Calculated properties

1. Zr4SiN2 [#63]: PBEsol volume per atom 15.0 A^3/atom
2. BeHg3Se4 [#121]: HSE06+D3 volume per atom 24.5 A^3/atom
3. CdCu18Sr17P18 [#164]: HSE06 volume per atom 20.7 A^3/atom
4. Cd7Mg9O16 [#2], NM calculation: r2SCANh volume per atom 10.9 A^3/atom
5. AlPdTi [#194]: r2SCAN+rVV10 volume per atom 15.2 A^3/atom
6. o-Cu5CsS3: r2SCAN+rVV10 volume per atom 18.2 A^3/atom [experiment: volume 18.95 Å³/atom (300 K, diffraction)]
7. Ni10SrAs6 [#62]: r2SCAN volume per atom 14.5 A^3/atom
8. In3Sr7N2 [#65]: r2SCAN volume per atom 30.0 A^3/atom
9. 1T-ZrTe2 [P-3m1]: optB86b-vdW volume per atom 29.7 A^3/atom
10. Tl2GeF6 [#225]: r2SCAN volume per atom 17.2 A^3/atom
11. Pt2Bi3Sb [P21]: r2SCAN volume per atom 25.1 A^3/atom
12. Ba3GeO5 [P4/ncc]: r2SCAN volume per atom 17.5 A^3/atom